Calculated properties

LaMgSi2 (Cmmm, #65), pH: 7 by a Pourbaix diagram (r²SCAN, with tabulated energies of ions and oxides) -> driving force to decompose in water at pH 7 and 1.23 V 8.03 eV per atom, share of its atoms other than O and H that dissolve or leave as gas at pH 7 and 1.23 V 100 %, volume of the solids with oxygen that it turns into at pH 7 and 1.23 V, over its own 0.0